First-principles data

crystal  symmetry  theory  volume [Å³ per atom]  experiment
TiO₂  Pbcn  r2SCAN  10.3  TiO2 (P42/mnm): volume 10.38 Å³/atom (diffraction)
Hf₅Rh₂Au₄Sn₆  Cm  r2SCAN  22.8  -
NbTeI₃  P2/c  r2SCAN+rVV10  35.7  -
TiBe₂Ge  I4/mmm  r2SCAN  12.2  -
Zr₂Cr₃Si₃H  P4/nmm  r2SCAN  14.2  -
LaPdSi₃  I4mm  r2SCAN+rVV10  18.2  -
KAu₂As  R-3m  HSEsol  33.2  -
ThNiP  P6₃/mmc  r2SCAN  18.3  -
FeMoO₃  Pnma  r2SCAN+U  10.9  -
CsZn2InTe4  P2  r2SCAN  40.8  -
PdSb  P213  r2SCAN  19.9  PdSb (P63/mmc): volume 20.10 Å³/atom (diffraction)
LiAg2VO4  Pc  r2SCAN+rVV10  12.9  -